Simulation summary

At the DFT (PBEsol) level, monoclinic Cu2 O7 P1 V1 (space group No. 8) shows a net spin moment of 0.00 μ_B/atom.
At the r2SCAN+D4 level, rhombohedral Au3 I1 Te1 (space group No. 160) shows a net spin moment of 0.00 μ_B/atom.
According to r2SCAN+rVV10, spinel CdCr2S4 (space group Fd-3m) has a net spin moment of 0.86 μ_B/atom. In the lab, it shows a saturation moment per atom of 0.8286 μB (single crystal, 4.5 K, SQUID magnetometry at 1 T).
According to DFT (r2SCAN), SrPbMoO5 (space group C2/m) has a net spin moment of 0.00 μ_B/atom.
According to r2SCAN+U+rVV10, tetragonal CsWCl4 (cesium tungsten chloride) (space group No. 123) has a net spin moment of 0.00 μ_B/atom.
According to r2SCAN+rVV10, orthorhombic Fe2 Ge1 Se4 (space group No. 28) has a net spin moment of 0.00 μ_B/atom.
According to DFT (r2SCAN), Na3Hg (space group Fm-3m) has a net spin moment of 0.00 μ_B/atom.
According to hybrid DFT (HSE06), trigonal Pb2BeF6 (lead beryllium fluoride) (space group No. 164) has a net spin moment of 0.00 μ_B/atom.
According to DFT (r2SCAN), rhombohedral In6ReO12 (indium rhenium oxide) (space group No. 148) has a net spin moment of 0.00 μ_B/atom.
At the DFT (r2SCAN) level, cubic ZrIr2Be intermetallic (space group No. 225) shows a net spin moment of 0.00 μ_B/atom.
At the r2SCANh level, LuBi2O4Br (space group P4/mmm) shows a net spin moment of 0.00 μ_B/atom.
According to PBE+U, Na2CuFeO4 (space group C2/m) (remark: the magnetic order is undecided) has a net spin moment of 0.00 μ_B/atom.
At the DFT (r2SCAN) level, monoclinic RbMn2FeS4 (rubidium manganese iron sulfide) (space group No. 3) shows a net spin moment of 0.62 μ_B/atom.
At the DFT (r2SCAN) level, tetragonal CoHfN (cobalt hafnium nitride) (space group No. 129) shows a net spin moment of 0.57 μ_B/atom.
According to DFT (r2SCAN), hexagonal TiOsSi (titanium osmium silicide) (space group No. 189) has a net spin moment of 0.00 μ_B/atom.
According to DFT (r2SCAN), hexagonal GdWB4 (gadolinium tungsten boride) (space group No. 191) has a net spin moment of 1.13 μ_B/atom.